First-principles data

With PET-OMAD-S+D3(BJ) (machine-learned potential), we obtain for ScCu2InO4 (#12) (+0.75% strain applied along the [001] axis) a volume per atom of 13 Å3/atom.

Calculations on ordered Hf0.5Ti0.5Se2 (#65) (P = 6 GPa) with r²SCAN yield a DOS near EF (about ±0.2 eV) of 0.109 states/eV per atom and an enthalpy with the R-3m phase taken as zero of -160.7 meV/atom.

With GW (G₀W₀@PBEsol), we obtain for lanthanum scandate (LaScO3) (#156) a theoretical direct band gap of 5.609 eV. Measurements on LaScO3 (Pnma) find a band gap of 6.0 eV (onset of optical conductivity).

With r²SCAN, we obtain for Li3SrAlTe4 (#215) (ε_biax = +2% in the (001) plane, all other strains zero) a theoretical bandgap of 1.7 eV.

With r²SCAN, we obtain for Cs2Mn3SnF12 (#166) a total magnetic moment per atom of 0.3 Bohr magnetons per atom.

With HSE06, we obtain for AuScCl4 (#12) (P = 6 GPa) a theoretical bandgap of 2.0 eV.

With PET-OMAD-S (machine-learned potential), we obtain for half-Heusler MgCuBi (#216) (biaxial ε∥ = +0.75%, (110) plane) (remark: without LO-TO splitting) a maximum zone-center phonon frequency (no LO-TO splitting) of 192 cm-1.

With MACE-MPA-0+D3(BJ) (machine-learned potential), we obtain for ordered MoS1.5Se0.5 (#160) (biaxial ε∥ = -2%, (0001) plane) a strain energy Es of 15.76 meV/atom and an average in-plane stress (σxx + σyy)/2 (tensile > 0) of -7.200 GPa.

With PBEsol, we obtain for alpha-lithium aluminate (biaxial ε∥ = -1%, (0001) plane) an ε⊥ (normal to the (0001) plane) of 0.247 %.

Calculations on nitinol (TiNi) (#187) with AM05 yield a DOS near EF (about ±0.2 eV) of 1.353 states/eV per atom and a mean Fermi speed of 2.193 10⁵ m/s.

Calculations on alpha-tungsten trioxide (#130) (P = 8 GPa) with r²SCAN yield a volume per atom of 13 Å3/atom. In the lab, WO3 (P4/ncc) at ambient pressure shows a volume of 13.74 Å³/atom (diffraction).

With PBEsol, we obtain for cadmium hafnate (CdHfO3) (#161) (remark: doubtful) a ΔEf of -2.5 eV/atom.

Calculations on β-silicon nitride (#176) (biaxial ε∥ = +2%, (10-10) plane) with GFN1-xTB (tight binding) yield a theoretical bandgap of 4.9 eV. Experimentally, unstrained Si3N4 (amorphous) has a band gap of 5.0 eV (298 K).

Calculations on ordered Hf0.5Zr0.5Se2 (#115) with HSE06@PBE (remark: doubtful: the step to a band edge, which was taken from another method's bands, may not hold here) yield a theoretical bandgap of 1.0 eV.

With PBEsol, we obtain for TiTaAl4 (#38) (-3% strain applied along the [010] axis) a lattice parameter a of 4.013 Å, a unit-cell parameter b of 3.781 Å, a lattice parameter c of 12.23 Å, a volumetric mass density of 6.028 g/cm^3, an avg. NN distance rNN of 2.693 Å and a minimum distance from Ta to its nearest neighbors of 2.701 Å.

Calculations on ordered Ga0.6Al0.4Sb (#160) (P = 3 GPa) with PBE yield a volume per atom of 28 Å3/atom.

Calculations on CuSe (P4/nmm) (-0.8% uniaxial strain along [110]) with PBE+D3(BJ) yield a DOS near EF (about ±0.2 eV) of 0.676 states/eV per atom, a mean Fermi speed of 4.731 10⁵ m/s, a strain energy Es of 0.255 meV/atom and a uniaxial stress (+ tensile, − compressive) of -0.498 GPa.

With revPBE, we obtain for Y3In2AlN6 (#99) a theoretical direct band gap of 0.533 eV.

Calculations on NiRu (#166) (cell parameters taken from NiFe) with LDA yield a theoretical bandgap of 0.0 eV.

With PBE, we obtain for MgZn5S6 (#8) (+2% strain applied along the [001] axis) a volume per atom of 21 Å3/atom.

With PET-OMat-S (machine-learned potential), we obtain for TiZr2MoB8 (Pmmm) a polycrystalline shear modulus in the Voigt-Reuss-Hill approximation of 210.3 GPa, a Hill Young's modulus EH of 492.3 GPa, a VRH Poisson's ratio of 0.171, a polycrystalline longitudinal elastic wave velocity vl of 9.356 km/s, an aggregate shear-wave velocity VS of 5.896 km/s and a ΘD (elastic) of 914.1 K.

With PBE, we obtain for RuAl2 (#139) (+2% strain applied along the [100] axis) a softest optical mode frequency at q = 0 (negative if unstable) of 242.6 cm-1.

Calculations on calcium hafnium sulfide (CaHfS3) (#156) with PBE yield an electron effective mass m* of 0.97 m_e.

Calculations on ordered NiIn0.5Al1.5 (#42) with LDA yield a DOS near EF (about ±0.2 eV) of 0.436 states/eV per atom.